compound	symmetry	system	functional	remark	result	experiment
antifluorite Rb₂Se	Fm3̄m	-	HSE	-	theoretical band-gap energy 2.83 eV	-
PtSSe	-	ultrathin sheet, 180°-twisted bilayer, S-on-Pt stacking	r²SCAN	doubtful	electron affinity (EA) 4.22 eV	-
Ga₂V₄PN	P3̄m1	superlattice period 1 + 1	SCAN	-	N(E) within ~0.4 eV of E_F 0.710 states/eV per atom	-
SnAlHf₆	Pm3̄	-	rSCAN	-	N(E) within ~0.4 eV of E_F 1.036 states/eV per atom	-
GaScCu₂O₄	P6̄m2	superlattice period 2 + 2	SevenNet-l3i5 (machine-learned potential)	-	average volume per atom 12.2 Å^3/atom	-
fluorite-type SrCl₂	Fm3̄m	-	LDA	-	average volume per atom 26.4 Å^3/atom	volume = 28.23 Å³/atom (diffraction)
ordered In₀.₅Ga₀.₂₅Al₀.₂₅Sb₀.₅As₀.₅	Pmm2	superlattice period 2 + 2	PET-MAD-S 1.6 (machine-learned potential)	-	bulk modulus 52 GPa	-
Ga2SeS	-	sheet, two layers, parallel, S over Ga	PBE+D3+SOC	doubtful	electron affinity (EA) 3.73 eV	-
BiGaSb₂Se₆	P1	superlattice period 2 + 2	RPBE	-	directional harmonic mean hole mass ⟨1/m_h*⟩⁻¹ 0.650 m_0	-
zinc-blende Si₀.₅Ge₀.₅	-	superlattice period 1 + 1	GW (G0W0 from PBE)	-	theoretical band-gap energy 1.01 eV	Si0.5Ge0.5 (alloy, amorphous): optical gap = 1.43 eV (film, hydrogenated a-Si,Ge:H, about 50 at.% Ge, magnetron sputtered, Tauc plot)
MoSeTe	-	ultrathin sheet	rev-vdW-DF2	-	theoretical band-gap energy 1.32 eV	-
NiPdGeSi	Pm	-	LDA	doubtful: it includes the strain energy of another functional's geometry	formation enthalpy -0.49 eV atom⁻¹	-
TaSbNb2C2S2	Pmm2	1 + 1 superlattice	PBE+rVV10L	doubtful: it includes the strain energy of another functional's geometry	formation enthalpy -0.35 eV atom⁻¹	-
cubic PbCsCl₃	Pm3̄m	-	GGA-PBEsol	-	unit cell dimension a 5.604 angstrom; theoretical density 4.212 g cm⁻³; nearest-neighbor distance averaged over all atoms 3.034 angstrom; average distance between Cl and its 2 nearest neighbours 2.802 angstrom	a = 5.605 Å (perovskite, high-temperature form, above 47 C), density = 4.168 g/cm³ (cubic perovskite, 323 K, X-ray)
ordered In₀.₅Ga₀.₅S₀.₅Se₀.₅	-	ultrathin sheet, 180°-twisted bilayer, Se-on-Ga stacking	revPBE+D3(BJ)	-	theoretical E_g (direct) 1.286 eV	-
GeSe	-	sheet, two layers, turned 180°, Ge over Ge	rev-vdW-DF2	-	unit cell dimension a 3.661 angstrom; nearest-neighbor distance averaged over all atoms 2.555 angstrom; thickness d from the bottommost to the topmost atom 5.905 angstrom; centre-to-centre interlayer spacing 4.470 angstrom	-
SiSe₂	Ibam	-	HSE06@PBE	-	theoretical band-gap energy 2.34 eV	SiSe2 (phase not stated): band gap = 2.4 eV
ordered Sc₀.₅In₀.₅N	P3m1	superlattice period 4 + 4	GGA-PBE	-	conduction-band effective mass 0.21 m_0	-
GaBIn₂P₄	P4̄m2	superlattice period 1 + 1	GGA-PBE	-	theoretical band-gap energy 0.41 eV	-
ordered In₀.₂₅Ga₀.₂₅Al₀.₅P	Pm	superlattice period 1 + 1	LDA	-	average volume per atom 21.1 Å^3/atom	-
CoFe₂Mn	P6̄m2	-	RPBE	doubtful	net magnetic moment μ 0.76 μB per atom	-
Ta2CuAgS4	P3m1	2 + 2 superlattice	vdW-DF-cx	-	theoretical band-gap energy 0.00 eV	-
ordered W₀.₅Mo₀.₅Co₃	P6̄m2	-	GGA-PBE	-	N(E) within ~0.4 eV of E_F 0.893 states/eV per atom; spin polarization near E_F -5.18 %; largest atomic spin magnetic moment 0.383 μ_B	-
NbSSe	-	ultrathin sheet, bilayer, 0° twist, Se at the hollow site	PBE+D3(BJ)	-	theoretical band-gap energy 0.00 eV	-